At the PBEsol level, a K2CdGeSe4(100) slab (space group I-4) (t_film = 7.5 Å) shows a calculated direct band gap of 1.483 eV.

According to r2SCAN+rVV10, a Mg3SSe2(010) slab (space group Cc) (t_film = 6.2 Å) has a calculated direct band gap of 3.346 eV.

According to HSE06, a zinc tin trioxide(010) slab (space group Pnc2) (t_film = 7.8 Å) has a calculated direct band gap of 2.627 eV. Measurements on bulk ZnSnO3 (R-3) find an optical gap of 3.7 eV (at an unstated temperature, by optical absorption).

According to BLYP, a brookite titanium(IV) oxide(010) slab (space group Pbca) (t_film = 4.6 Å) has a calculated direct band gap of 3.409 eV. In the lab, bulk TiO2 (brookite, Pbca) shows a band gap of 3.3 eV.

According to r2SCAN+D4, a 2D form of tellurium disulfide (space group C2) (4L) has a calculated direct band gap of 2.021 eV.

At the vdW-DF2 level, a lead hafnium oxide(11-20) slab (space group R-3) (t_film = 8.5 Å) shows a calculated direct band gap of 3.198 eV. In the lab, bulk PbHfO3 (perovskite, Pbam) shows a band gap of 3.4 eV (optical measurement).

According to HSEsol, the (001) surface of CuGaOS (space group P21/c) (5.9 Å film) has a calculated direct band gap of 3.411 eV.

According to r2SCAN, the (010) surface of MgF2 (space group Pbcn) (5.6 Å film) has a calculated direct band gap of 7.390 eV. As measured, bulk MgF2 (P42/mnm) has a band gap of 12.0 eV.

At the HSE06 level, the (11-20) facet of potassium rhodium selenide KRhSe2 (space group P-3m1) (t_film = 9.6 Å) shows a calculated direct band gap of 1.070 eV.

At the HSE12s+SOC level, perovskite LuGaO3 shows a calculated direct band gap of 6.096 eV.

At the HISS level, a Ca2Ge3O8(110) slab (space group C2/m) (t_film = 15.4 Å) shows a calculated direct band gap of 5.854 eV.

At the HSE06 level, ordered Bi2Se0.5Te2.5 (space group C2/m) (remark: doubtful: the gap is so narrow that the bands may be crossed or inverted) shows a calculated direct band gap of 0.372 eV.